{"formula": "BaFBr", "sg": "P-6m2", "xc": "HSE06", "computed smallest direct gap [eV]": 5.582, "experiment": "BaFBr (P4/nmm): optical gap = 7.6 eV (excitation spectrum threshold)"}
{"formula": "GaVO4", "sg": "F-43m", "xc": "HSE06", "computed smallest direct gap [eV]": 5.439}